Simulation summary

## AuInTe2 (space group I-42d), face: (0 0 1)
a learned potential, on slabs that it relaxed and DFT didn't results
area-weighted surface energy of the Wulff shape (MLIP-relaxed slabs, no DFT relaxation): 0.35 J/m^2
relative area of the predominant {hkl} family on the equilibrium crystal shape (ECS), from MLIP-optimized slabs without DFT reoptimization: 55 %
flatness of the Wulff construction from slabs optimized with a machine-learned interatomic potential and not with DFT: 1
elongation of the equilibrium crystal shape from slabs relaxed with a machine-learned potential rather than DFT: 1.32
equilibrium morphology sphericity (slabs optimised by ML potential, not by DFT): 0.91
proportion of the equilibrium habit covered by {001} faces, based on MLP-relaxed slabs without DFT re-relaxation: 0.00 %

## Sc2Hf2ZrN5 (space group I4/mmm), (1 1 2) surface plane
r2SCAN results
E_surf: 1.9 J/m^2

## W9FeAl (space group P4/nmm)
r2SCAN results
B_0: 268 GPa

## Li2Ag2Zn2GeSiO8 (space group P-4)
HSE06 results
magnetic moment: 0.0 μB/atom

## YZr4O9 (space group P1)
r²SCAN+rVV10 results
remark: the magnetic order is undecided
magnetic moment: 0.1 μB/atom

## Pr12AlGe8Si3 (space group Amm2), (0 0 1) surface plane
r2SCAN results
r²SCAN adsorption energy E_ads of molecularly adsorbed N2: -1.27 eV

## La4Si2PO8Cl (space group Pnma)
HSE06 results
calculated band-gap energy: 3.1 eV

## Zn3In2O6 (space group P21/m)
r2SCAN results
density: 6.29 g/cm3
E_hull (compound itself excluded from the hull): 40 meV atom⁻¹
cohesive energy E_c: 4.08 eV/atom

## PdV2F12 (space group R-3)
r²SCAN+U+rVV10 results
magnetic moment: 0.0 μB/atom

## schafarzikite-type MgSb2O4, tin substitutional on antimony (SnSb)
the study of a defect (r²SCAN, along one configuration coordinate) results
defect Huang-Rhys factor S: 12.8

## Ba3PtZrSe2S4 (space group Cc)
r2SCAN results
magnetic moment: 0.0 μB/atom

## RbBaSrYTi4O12 (space group P2/c)
HSE06 results
cell volume per atom: 16 Å³ per atom

## ReCoAu2Al3 (space group Cmcm)
r2SCAN results
heat of formation: -0.3 eV/atom

## Nd2Hf2O7 (space group Fd-3m)
DD-r²SCANH results
remark: 4f levels left out
calculated band-gap energy: 6.5 eV
observed: band gap = 5.0 eV (single crystal, ultraviolet absorption)

## LaBi3O6 (space group P1)
r2SCAN results
calculated band-gap energy: 2.5 eV

## HfNb2Al2C2 (space group P-3m1)
r2SCAN results
calculated band-gap energy: 0.0 eV